Crystal; Symmetry; Case; Method; Remark; Calculated smallest direct gap [eV]; expt.
rhombohedral CdZrO3; R3c; +3% [1-100] uniaxial strain, lateral dimensions fixed; optB88-vdW; -; 2.501; -
rock salt CaS; Fm-3m; (001) in-plane biaxial strain of -0.75%; PBE; -; 3.131; unstrained CaS (NaCl structure, Fm-3m): smallest direct gap = 5.34 eV (2 K, at X)
rhombohedral PbMgS2; R3m; at p = 1.5 GPa; PBE0@PBE; -; 3.038; -
InS; -; sheet, +3% biaxial strain in its plane; PBEsol; -; 1.485; -
orthorhombic SnSiO4; Cmmm; shear strain of +5.4% between the [100] and [001] directions; PBEsol; -; 2.112; -
orthorhombic SiTeO4; Cmmm; -; PBEsol; -; 0.912; -
MgZnO2; P-4m2; +1% biaxial strain in the (001) plane; HSE06@PBE; -; 3.591; MgZnO2 (alloy, P63mc): band gap = 4.5 eV (film)
hexagonal MgZnSe2; P63mc; (0001) in-plane biaxial strain of +3.6%; PBE0@PBE; -; 3.063; -
InAlP2; P-4m2; -; GW (G0W0@PBEsol); -; 2.391; In0.5Al0.5P (zincblende random alloy, F-43m): smallest direct gap = 2.6 eV (film, low-temperature optical absorption)
HfSSe; -; free-standing 2D crystal; HSEsol; -; 1.436; -
Sc2GaAlO6; P-6m2; +2.4% uniaxial strain along [11-20]; GW (G0W0@PBE); -; 5.268; -
SnSi2O6; C2; +1.5% biaxial strain in the (001) plane; HSE06@PBE; -; 5.428; -
ZnGeN2; P3m1; -; HSE06; -; 0.580; ZnGeN2 (Pna21): band gap = 3.2 eV (powder, diffuse reflectance at room temperature)
Mg3Cd4SeTe6; Cm; -1% biaxial strain in the (001) plane; optB86b-vdW; -; 1.233; -
tetragonal MgZnF4; P-421m; (001) in-plane biaxial strain of +2%; HSE06; -; 7.329; -
PbIn2ZrO6; R32; -; PBEsol; -; 2.125; -
tetragonal Ge2SiN4; I-42d; (001) in-plane biaxial strain of -2%; HSE06@PBE; -; 4.462; -
Sn3S4Se2; -; free-standing 2D crystal; HSE06@PBE; -; 1.778; -
Sn2SiGeO8; Immm; -; PBEsol; -; 1.417; -
rutile GeO2; P42/mnm; (001) in-plane biaxial strain of +0.5%; GW (G0W0@PBEsol); -; 3.599; unstrained GeO2 (rutile, P42/mnm): band gap = 4.68 eV (10 K, optical absorption)
monoclinic ZrSi5N8; Pm; -; PBE; -; 2.692; -
tetragonal ZrO2; P42/nmc; uniaxially strained by +2% along [110]; GW (G0W0@PBE); -; 5.437; ZrO2 (tetragonal, P42/nmc): smallest direct gap = 5.87 eV (film, nanostructure, 5 nm layers in Al2O3 nanolaminate, Al2O3 absorption subtracted, optical transmission and reflection)
Ga4AlAsPSb3; Cm; -; HSE06@PBE; -; 0.816; -
CuAu-I-type Ga2AsSb; -; (001) in-plane biaxial strain of -1.2%; r²SCAN+SOC; doubtful: the gap is so narrow that the bands may be crossed or inverted; 0.108; unstrained GaAs0.5Sb0.5 (alloy, F-43m): band gap = 0.81 eV